Computed values

Compound & Space group & Case & Functional & Remark & Result & expt. \\
\hline
Rb2BaIrO4 & I-4m2, No. 119 & in the unit cell of K2BaIrO4 & DFT (r2SCAN) & - & net magnetization 0.00 μ_B/atom & - \\
CaOF & C2/m, No. 12 & - & hybrid DFT (HSE06) & - & V/N 13.2 Å^3/atom & - \\
YGe & P6_3/mmc, No. 194 & initially wurtzite & optB88-vdW & - & heat of formation -0.41 eV atom⁻¹ & - \\
Nb7Ru & I4/mmm, No. 139 & - & PET-OMat-S (machine-learned potential) & - & softest optical mode frequency at q = 0 (negative if unstable) 120.5 cm⁻¹ & - \\
RbCuC2 & P4_2/mmc, No. 131 & - & hybrid DFT (HSE06) & - & V/N 26.0 Å^3/atom & volume = 25.13 Å³/atom (diffraction) \\
Lu3NbO7 & Pnma, No. 62 & - & mBEEF & - & hole conductivity effective mass (directional harmonic mean) 1.893 m_0 & - \\
RbKCu4Cl4I2 & Pm, No. 6 & - & PET-MAD-S 1.6 (machine-learned potential) & - & heat of formation -1.08 eV atom⁻¹ & - \\
HfPd8 & I4/mmm & +3% uniaxial strain along [001], other dimensions held & AM05 & - & DOS near EF (about ±0.2 eV) 1.022 states/eV per atom & - \\
KAlBiH & P3m1, No. 156 & - & DFT (r2SCAN) & - & θD from elastic constants 218.7 K & - \\
MnCu3Fe6Al6 & C2, No. 5 & biaxially strained by -1% in the (010) plane & DFT-PBEsol & - & DOS near EF (about ±0.4 eV) 0.966 states/eV per atom; spin polarization near EF -2.76 %; maximum atom-resolved spin moment 1.948 μ_B; strain energy 2.901 meV/atom; average in-plane stress (tensile positive) -4.173 GPa & - \\
Ca4PS2Cl & I4/mmm, No. 139 & - & hybrid DFT (HSE06) & - & calculated Eg 2.39 eV & - \\
FrKNaP & P-3m1 & - & DFT-PBEsol & doubtful: the gap is so narrow that the bands may be crossed or inverted & calculated Eg 0.05 eV & - \\
V4TiC5 & R-3m, No. 166 & biaxially strained by -2% in the (0001) plane & DFT (r2SCAN) & - & strain perpendicular to the (0001) plane 1.132 % & - \\
HgZn3S4 & P3m1, No. 156 & biaxially strained by +1% in the (0001) plane & DFT (r2SCAN) & doubtful & low-frequency dielectric constant 11.0 & - \\
Mg3Zn3P4 & P-43m & - & DFT (r2SCAN) & - & ρ 3.366 g/cc; average nearest-neighbor distance 2.494 Å; lattice parameter a 5.788 Å; ⟨d⟩ from the Zn site to its 4 NNs 2.473 Å & - \\
Ag2MnSeO6 & R3, No. 146 & moments aligned ↑↑↓ & MVS & - & net magnetization 0.10 μ_B/atom & - \\